[DFT-r2SCAN] HfSc2Se4 (No. 65), (110) slab: vacuum work function = 2.21 eV
[DFT-r2SCAN] Pt2La5 (No. 15): mean atomic volume = 31.6 Å3/atom
[DFT-r2SCAN] CrDy3O6 (No. 148): E_f = -3.54 eV atom⁻¹
[r²SCAN+rVV10] In2CuSc (No. 139): modulus of rigidity (G) = 46 GPa, Young's modulus = 118 GPa
[r²SCAN+rVV10] CuPN2 (No. 122): r2SCAN-BTE phonon thermal conductivity at 300 K, maximised over all directions = 19.32 W/(m·K)
[DFT-HSE06] SrMg5Sb4 (P-3m1): calculated E_g (direct) = 1.83 eV
[DFT-r2SCAN] K2NiF4-type AlNdCaO4 (No. 107), (100) slab: surface formation energy = 1.49 J m-2
[r²SCAN+D4] SiTeS (P21/c): mean atomic volume = 29.6 Å3/atom
[r²SCAN+rVV10] CrLaSe3 (No. 62), (100) slab: surface formation energy = 0.88 J m-2
[DFT-r2SCAN] NiHf5Sb3 (No. 193), (10-10) slab, spin polarisation off: surface formation energy = 1.13 J m-2
[DFT-r2SCAN] ZnLi2Si (No. 194): modulus of rigidity (G) = 46 GPa, Young's modulus = 105 GPa
[DFT-r2SCAN] Ta3GaN4 (No. 221): plasma frequency anisotropy ω_p,mid/ω_p,max along the principal axes = 1, total solar absorptance of a smooth, flat surface = 13 %, daylight transmittance at a film thickness of 10 nm = 35 %, localized surface plasmon resonance quality factor −ε_1/ε_2 at 800 nm = 2.69, reflectivity at 800 nm = 90 %, reflectance contrast between polarisations at 800 nm = 0 points
[r²SCAN+U] V2MgO5 (No. 63): phonon mean free path at 50% cumulative lattice thermal conductivity at 300 K (BTE, r2SCAN+U) = 29.3 nm, four-phonon scattering fraction for heat-carrying modes at 300 K from the Boltzmann transport equation with r2SCAN+U = 20.0 %
[r²SCAN+rVV10, for the best-conducting or the mean polarisation] Hf4ThN6 (No. 63): energy of the first plasmon for the polarisation of highest conductivity or averaged over polarisations = 2.03 eV
[isotropic Eliashberg theory in r²SCAN] Zn3Mo (No. 221): r2SCAN-based isotropic Migdal–Eliashberg critical temperature corrected for spin-orbit interaction where applicable = 0.0 K
[r²SCAN+rVV10] In3AgSb2Se2 (No. 115): mean atomic volume = 31.1 Å3/atom
[DFT-r2SCAN] Ni4Nb4Si7 (No. 139), (211) slab, spin polarisation off: vacuum work function = 4.57 eV
[DFT-r2SCAN] SnBeAg2S4 (No. 82): E_f = -0.55 eV atom⁻¹
[DFT-r2SCAN] W2B (No. 140): plasma frequency anisotropy ω_p,mid/ω_p,max along the principal axes = 0.88, total solar absorptance of a smooth, flat surface = 41 %, daylight transmittance at a film thickness of 200 nm = 0.00 %, localized surface plasmon resonance quality factor −ε_1/ε_2 at 555 nm = 0.00, reflectivity at 555 nm = 49 %, reflectance contrast between polarisations at 555 nm = 12 points
[DFT-HSE06] BaTiOF4 (Pbcn): calculated E_g (direct) = 5.06 eV, calculated E_g^SOC = 5.06 eV, crystallographic density D_x = 4.18 g/cm^3, energy relative to the most stable decomposition products = 50 meV per atom
[DFT-r2SCAN] β-WB: mean atomic volume = 10.3 Å3/atom; vs observed: WB (I41/amd): volume = 10.27 Å³/atom (diffraction)
[PBEsol, with independent particles] La3Sb2Te (No. 71), gap: HSE06, wavelength: 248, period: 100, width: 30, height: 150: film refractive index at 248 nm = 2.36, film extinction coefficient at 248 nm = 2.24
[DFT-r2SCAN] W2Fe21B6 (Fm-3m): mean atomic volume = 10.4 Å3/atom
[DFT-r2SCAN] Ga7Ge2 (No. 162): E_f = 0.24 eV atom⁻¹
[DFT-r2SCAN] W2Pr2C3 (No. 12): mean atomic volume = 16.2 Å3/atom
[DFT-r2SCAN] Ca2PdZn2 (Immm), (011) surface: vacuum work function = 2.73 eV
[DFT-r2SCAN] AlCoMn2 (No. 216) (remark: only rough, in a semimetal): plasma frequency anisotropy ω_p,mid/ω_p,max along the principal axes = 1
[DFT-r2SCAN] Al2Sc3B2 (No. 65), (061) slab: vacuum work function = 3.65 eV
[DFT-r2SCAN] Hf3BN2 (Cmcm): logarithmic average phonon frequency ω_log in r2SCAN = 24.2 meV, clean-limit London penetration depth (r2SCAN) = 53 nm, ξ_0 (clean limit, r2SCAN) = 218 nm, Fermi-surface variation of the superconducting energy gap Δ calculated with r2SCAN = 84 %, r2SCAN-calculated λ × mean-squared phonon energy = 883 meV², clean-limit depairing current density = 16.6 MA/cm²
[DFT-r2SCAN] LaCa2KF8 (No. 123): modulus of rigidity (G) = 35 GPa, Young's modulus = 91 GPa
[perturbation theory (r²SCAN+U)] SnSr4N4 (No. 2): electronic relative permittivity ε_el provided to AMSET = 6.0
[r²SCAN+U] monoclinic trirutile Ta2CrO6, temperature: 300 (remark: without scattering by spins): phonon thermal conductivity κ_ph in the direction where it is highest, from the Boltzmann equation with r2SCAN+U at 300 K = 4.40 W/(m·K), average lattice thermal conductivity of the isotopically pure crystal at 300 K (BTE, r2SCAN+U) = 3.97 W/(m·K), r2SCAN+U phonon thermal conductivity in the a direction at 300 K from Boltzmann transport theory = 4.21 W/(m·K), r2SCAN+U phonon thermal conductivity in the b direction at 300 K from the Boltzmann transport equation = 4.25 W/(m·K), lattice thermal conductivity along the c axis at 300 K (BTE, r2SCAN+U) = 3.41 W/(m·K)